When the (001) surface of KMnS2 (C2/c) (7.3 Å film) is calculated with RPBE+U, the theoretical E_g is 0.00 eV. When the (010) face of HfO2 (Pca21) (10.0 Å slab) is calculated with DFT (r2SCAN), the theoretical E_g is 4.09 eV. As measured, bulk HfO2 (P21/c) has a band gap of 5.9 eV. When PbSiC2 (P3m1) is calculated with PBE+D3(BJ), the theoretical E_g is 0.50 eV. When Ta2Fe2BiSb (P-4m2) is calculated with DFT (PBEsol), the theoretical E_g is 0.83 eV. When MoSeTe (P-3m1) is calculated with PBE0@PBE, the theoretical E_g is 1.53 eV. We ran DFT (LDA) on AlOCl (Pmmn) and found that its theoretical E_g is 5.45 eV. We ran DFT (PBEsol) on Mn2DySi2 (I4/mmm) and found that its theoretical E_g is 0.00 eV. When ordered W0.5Mo0.5O3 (Amm2) is calculated with PBE0@PBE, the theoretical E_g is 2.38 eV. When a 2D sheet of alpha-MgCl2 (3-layer slab) is calculated with HSE06@PBE, the theoretical E_g is 7.18 eV. Experimentally, bulk MgCl2 (R-3m) has a band gap of 9.2 eV. When a 2D sheet of ScGe2SbS5 (P3m1) (number of layers: 1) is calculated with hybrid DFT (HSE06), the theoretical E_g is 1.16 eV. When the (101) face of In2CdSe4 (I-42m) (15.9 Å slab) is calculated with DFT (PBEsol), the theoretical E_g is 0.77 eV. When bulk In2CdSe4 (α) is measured, the band gap is 1.51 eV (300 K, indirect, unpolarized, absorption). We ran hybrid DFT (HSE06) on the (10-10) surface of Sc2GaN3 (P-3m1) (10.9 Å film) and found that its theoretical E_g is 1.96 eV. We ran DFT (PBE) on the (100) face of ordered In0.8Ga0.2As (Imm2) (4.3 Å slab) and found that its theoretical E_g is 1.49 eV. Experimentally, In0.8Ga0.2As (alloy, zinc blende, F-43m) has a band gap of 0.55 eV (film, 77 K, photoluminescence). When the (110) face of zincblende GaN (F-43m) (9.7 Å slab) is calculated with DFT (r2SCAN), the theoretical E_g is 1.80 eV. Experiment gives bulk GaN (zincblende, F-43m) a band gap of 3.3 eV (0 K, direct). When AlGaO3 (Cm) is calculated with DFT (PBE), the theoretical E_g is 2.95 eV. When AlGaO3 (alloy, R-3c) is measured, the band gap is 6.45 eV (film, XPS energy-loss onset). When HgIrO3 (Cmcm) is calculated with DFT (r2SCAN), the theoretical E_g is 0.00 eV.